DFT results

Formula & Symmetry & Case & Method & Result & measured \\
\hline
CaAg$_2$Se$_2$ & P$\bar{3}$m1, trigonal & - & DFT (PBEsol) & volume per atom 22.2 Å³ per atom & - \\
cubic inverse perovskite Ca$_3$GeO & - & -0.75% axial strain in the [001] direction & DFT (r2SCAN) & volume per atom 20.7 Å³ per atom & unstrained Ca3GeO (Pm-3m): volume 21.14 Å³/atom (diffraction) \\
pyrochlore Lu$_2$V$_2$O$_7$ & - & at 3 GPa & revTPSS & net magnetic moment μ 0.18 μB per atom & Lu2V2O7 (pyrochlore, Fd-3m) at ambient pressure: saturation moment per atom 0.169 μB (4.2 K) \\
ZrWNb$_2$ & Fm$\bar{3}$m, cubic & - & DFT (r2SCAN) & density of electronic states g(E) within roughly 0.2 eV on either side of the Fermi level 1.333 states/eV per atom; ⟨v$_F$⟩ 4.993 10⁵ m/s; direction-averaged Drude plasma frequency 7.755 eV; direction-averaged ρλ 4.734 10⁻¹⁶ Ω m² & - \\